ordered AlP$_{0.6}$As$_{0.4}$ (space group I-4m2) by GFN1-xTB (tight binding) -> lowest Γ-point phonon frequency excluding acoustic modes (imaginary reported as negative) 63.73 cm-1
LaNiZn$_2$ (space group Cmmm), +1.2% [010] uniaxial strain by GGA-PBEsol -> maximum first-shell La–neighbour separation r$_{max}$ 3.409 angstrom, avg. transverse strain ε$_T$ -0.493 %
TlBiS2 (space group R-3m), at 1.5 GPa by PET-OMAD-S (machine-learned potential) -> atomic volume 25.2 A^3/atom [experiment: TlBiS2 (R-3m) at ambient pressure: volume 26.59 Å³/atom (295 K, diffraction)]
CSi$_5$N$_8$ (space group I-4) by GGA-PBE (remark: doubtful) -> orientationally averaged effective hole mass (harmonic average) 1.436 m_e
HfTaC$_2$ (space group P4/mmm) by r²SCAN -> formation energy -0.98 eV per atom
Sb (space group Im-3m) by GGA-PBEsol -> ρ$_{calc}$ 7.853 g cm⁻³, ⟨d$_{NN}$⟩ 3.222 angstrom, a 3.720 angstrom, mean bond length between the Sb site and its 12 nearest neighbours 3.388 angstrom [experiment: Sb (hexagonal, R-3m): density 6.684 g/cm³ (298 K)]
FePtPdNi (space group Pmmm) by GGA-PBEsol -> mean density of states in a window of roughly ±0.2 eV centred on E$_F$ 0.887 states/eV per atom, ⟨v$_F$⟩ 3.112 10⁵ m/s, spin polarization around the Fermi energy -54.57 %, largest on-site spin moment 3.120 Bohr magnetons
FeGa2Te4 (space group P-42m), +2% biaxial strain in the (001) plane by GGA-PBEsol (remark: not the ground state) -> calculated electronic band gap 0.00 eV
WMoSe2Te2 (space group Cm), -1.2% uniaxial strain along [010] by rev-vdW-DF2 -> atomic volume 22.9 A^3/atom
Ge$_2$Si (space group Pmn2$_1$) by GFN1-xTB (tight binding) -> atomic volume 23.5 A^3/atom
NaMgHCl$_2$ (space group P2/m) by HSE06@PBE -> calculated lowest direct band-gap energy E$_{dir}$ 5.712 eV
In2Ga3As5 (space group R3m) by r²SCAN -> formation energy -0.40 eV per atom
Mn2ReCSn (space group P4/mmm), +0.5% biaxial strain in the (001) plane by GGA-PBEsol -> lattice strain perpendicular to the (001) planes -0.192 %
NaTl-type LiCd by MACE-MPA-0 (machine-learned potential) -> formation energy -0.26 eV per atom
Lu$_2$LaAlO$_6$ (space group I4/m) by r2SCAN+rVV10 -> electron effective mass m* 0.37 m_e
CuGa$_5$Se$_8$ (space group P-42m), with the lattice vectors of CuIn$_5$Se$_8$ by GGA-PBEsol -> ⟨d$_{NN}$⟩ 2.464 angstrom, mean bond length between the Ga site and its 4 nearest neighbours 2.502 angstrom
CdSnO$_2$ (space group P4mm) by r2SCAN+rVV10 -> electron effective mass m* 0.34 m_e
Li$_2$Cu$_2$TeO$_6$ (space group C2/m) by SevenNet-0 (machine-learned potential) -> formation energy -1.19 eV per atom
BaSrHfTiO$_6$ (space group Pmmm), biaxially strained by -2% in the (100) plane by r²SCAN (remark: doubtful) -> orientationally averaged effective hole mass (harmonic average) 1.253 m_e
HgIn (space group P-6m2) by GGA-PBE (remark: doubtful) -> ⟨v$_F$⟩ 11.59 10⁵ m/s
molybdomenite (PbSeO$_3$), -0.5% [100] uniaxial strain by rev-vdW-DF2 -> maximum first-shell Se–neighbour separation r$_{max}$ 1.743 angstrom, avg. transverse strain ε$_T$ 0.180 %
Co (space group Fm-3m), +1% [111] uniaxial strain by GGA-PBE -> magnetization M 1.67 μB per atom [experiment: unstrained Co (close-packed cubic, Fm-3m): saturation moment per atom 1.7 μB]
CoPt$_2$NiSi$_4$ (space group Pm) by DFT-LDA (remark: doubtful: it includes the strain energy of another functional's geometry) -> formation energy -0.69 eV per atom
β-Si3N4 (space group P63/m), -1.5% uniaxial strain along [0001], other dimensions held by GFN1-xTB (tight binding) -> orientationally averaged effective hole mass (harmonic average) 1.721 m_e, strain energy 3.072 meV per atom, σ (uniaxial, tension positive) -5.874 GPa
Ni$_2$PdSn (space group F-43m) by WC -> calculated electronic band gap 0.00 eV
NaYSeTe (space group R3m) by PET-MAD-S 1.6 (machine-learned potential) (remark: without LO-TO splitting) -> highest Γ-point phonon frequency 206 cm-1
TlO$_4$Cl (space group F-43m) by GGA-PBEsol (remark: doubtful: it includes the strain energy of another functional's geometry) -> formation energy -0.32 eV per atom [experiment: TlO4Cl (orthorhombic, Pnma): formation enthalpy -138 kJ/mol (298 K)]
Ge$_2$Ga$_2$Se$_5$ (space group P-3m1) by rVV10 -> atomic volume 23.2 A^3/atom
CaNi$_{12}$B$_6$ (space group R-3m) by GGA-PBE -> magnetization M 0.00 μB per atom
Sb2WO6 (space group Aea2), +4.5% biaxial strain in the (010) plane by DFT-LDA -> calculated electronic band gap 1.79 eV [experiment: Sb2WO6 (P-1): band gap 2.42 eV (nanostructure, UV-vis absorption edge of a suspension)]
Na$_2$CoSnO$_4$ (space group C2/m), +2% biaxial (001) strain at constant perpendicular cell length by r²SCAN -> ⟨d$_{NN}$⟩ 2.173 angstrom, shortest Co–neighbor distance in the first coordination shell 2.147 angstrom, maximum first-shell Co–neighbour separation r$_{max}$ 2.207 angstrom
Ti$_2$NbN$_3$ (space group Immm), +1.5% [100] uniaxial strain by GGA-PBE -> mean density of states in a window of roughly ±0.2 eV centred on E$_F$ 0.441 states/eV per atom, strain energy 2.455 meV per atom, σ (uniaxial, tension positive) 5.428 GPa